DD-r2SCANH gives HfO₈W₂ (space group P3̄m1) ((0001) biaxial strain, ε = +1.6%) a calculated Eg (direct) of 6.880 eV.
GGA-PBEsol predicts that BaYAgSSe2 (space group Cmcm) has a transverse sound velocity vt of the polycrystalline aggregate of 2.321 km s⁻¹ and a θD^el of 263.2 K.
HSE06+D3 predicts that GaBrI2 (space group P-1) has a wavenumber of the lowest-lying optical phonon at the Brillouin zone centre (negative if imaginary) of 15.47 cm^-1.
SCAN+rVV10 predicts that antifluorite ORb₂ (space group Fm3̄m) has a cell volume per atom of 25.1 A^3/atom. Measurements on it find a volume of 25.52 Å³/atom (diffraction).
HISS gives Bi₂Cd₂Ra (space group P3̄m1) (remark: without LO-TO splitting) a highest-frequency Γ mode without LO–TO splitting of 113 cm^-1.
HSE06 hybrid DFT predicts that LaCd5 (space group P6/mmm) has an electronic density of states near the Fermi level (within about 0.2 eV) of 0.376 states/eV per atom.
MS0 predicts that CdCsF₆Li (space group P312) has a ΔEf of -1.90 eV per atom.
r2SCAN meta-GGA predicts that AlCaGaS₂Se₂ (space group P2₁) ((010) biaxial strain, ε = +1.6%) has an energy relative to the unstrained structure of 4.336 meV per atom and a mean biaxial stress (tension positive) of 1.730 GPa.